DFT results

| Compound | Space group | System | experiment | Theory | Remark | Result |
|---|---|---|---|---|---|---|
| TiZrCrN₃ | No. 107 | - | - | HSE06 | doubtful: differences from other cells or methods may come from unequal k-meshes, smearings or other settings | largest atomic spin magnetic moment 2.640 μB |
| PbHgSSe | No. 123 | with the lattice vectors of PbCdSSe | - | r2SCAN | - | density of states N(E) averaged over approximately EF ± 0.2 eV 0.232 states/eV per atom; average vF 6.643 10⁵ m/s |
| ordered Hg₀.₅Mg₀.₅Se₀.₅Te₀.₅ | No. 25 | - | - | HSE06 | - | calculated bandgap 1.25 eV |
| ordered NiSi₀.₂₅Ge₀.₇₅ | No. 6 | (100) biaxial strain, ε = +1% | - | PBE | - | atomic volume 13.6 Å3/atom |
| TiSiTe | - | 2D sheet, with the lattice vectors of ZrSiTe | - | PBEsol | - | lowest Γ-point phonon frequency excluding acoustic modes (imaginary reported as negative) 67.85 1/cm |
| PbSnO₃ (lead metastannate) | No. 74 | - | PbSnO3 (Fd-3m): volume = 15.39 Å³/atom (diffraction) | PET-OMAD-S+D3(BJ) (machine-learned potential) | - | atomic volume 13.2 Å3/atom |
| TiSiC₂ | No. 8 | +1.6% (001) biaxial strain, out-of-plane dimension fixed | - | HSEsol | - | calculated bandgap 1.65 eV |
| wurtzite zinc monoxide | - | uniaxial strain ε = +2% along [0001] | - | Tersoff (force field) | - | strain energy 2.211 meV per atom; uniaxial stress σ (positive in tension) 3.089 GPa |
| AlBN₂ | No. 160 | (0001) biaxial strain, ε = -1% | - | WC | - | hole effective mass (harmonic mean over directions) 0.693 m₀ |
| Al6N5As | P3m1 | - | - | SevenNet-0 (machine-learned potential) | doubtful: it relaxed to a cell whose proportions differ from the given one's by over 8% | lowest Γ-point phonon frequency excluding acoustic modes (imaginary reported as negative) 59.83 1/cm |
| CdSc₂Te₄ | No. 82 | - | - | SevenNet-l3i5 (machine-learned potential) | - | ΔHf -0.83 eV per atom |
| tetragonal diplatinum silicide | - | (110) biaxial strain, ε = +1.2% | - | LDA+SOC | - | density of states N(E) averaged over approximately EF ± 0.2 eV 0.254 states/eV per atom; average vF 9.764 10⁵ m/s |
| GaAl₆As₆Sb | No. 160 | (0001) biaxial strain, ε = -0.5% | - | PBE | - | a-axis length 4.086 Å; unit cell dimension c 70.57 Å; ρ 3.921 g/cc; average nearest-neighbor distance 2.492 Å; minimum first-shell coordination distance d_min of Al 2.480 Å; longest Al–X distance (X = first-shell neighbor) 2.590 Å |
| zinc-blende GaN | F-43m | - | band gap = 3.3 eV (zincblende, 0 K, direct) | HSE06 | - | calculated Eg^dir 2.790 eV |
| ZnIn | No. 51 | - | - | PBE | - | ρ 6.861 g/cc; average nearest-neighbor distance 2.861 Å; a-axis length 5.448 Å; unit-cell parameter b 3.414 Å; unit cell dimension c 4.689 Å; mean In-site bond distance (CN = 12) 3.166 Å |
| HgCl₂ (corrosive sublimate) | No. 166 | - | HgCl2 (Pnma): band gap = 4.4 eV | GW (G0W0 from PBEsol) | - | calculated bandgap 3.30 eV |
| ordered Sn₀.₅Ge₀.₅O₂ | No. 30 | - | - | r2SCAN | - | calculated Eg^dir 2.167 eV |
| ordered PbZr₀.₅Ti₀.₅O₃ | No. 99 | - | - | PBEsol | - | ΔHf -2.49 eV per atom |
| CaTi₂Ga₂ | No. 129 | with the lattice vectors of CaTi₂Pb₂ | - | PBEsol | doubtful | density of states N(E) averaged over approximately EF ± 0.2 eV 1.234 states/eV per atom; spin polarisation in the vicinity of the Fermi level 2.69 % |
| orthorhombic tridymite (silicon(IV) oxide) | No. 20 | - | SiO2 (P3121): formation enthalpy = -910.9 kJ/mol, or -3.147 eV/atom (298 K, Kubaschewski thermochemical tables) | LDA | - | ΔHf -3.09 eV per atom |
| Bi₂O₂Se (bismuth oxyselenide) | No. 139 | - | - | GLLB-SC | - | calculated bandgap 1.71 eV |
| AlB2-type niobium diboride | - | (0001) biaxial strain, ε = -1.2% | - | PET-OMAD-S (machine-learned potential) | without LO-TO splitting | ω_max(Γ) 801 1/cm |
| B₃SbP₂ | No. 9 | - | - | revTPSS | - | electron effective mass m* 0.29 m₀ |
| W3Zr2N5 | R-3m | - | - | MACE-MPA-0 (machine-learned potential) | - | elastic stiffness constant C44 75.23 GPa; Voigt-Reuss-Hill Poisson ratio ν_VRH 0.397; polycrystalline longitudinal sound velocity 4.951 km s⁻¹; transverse elastic wave velocity in the polycrystal 2.050 km s⁻¹; Debye temperature derived from elastic moduli 308.9 K |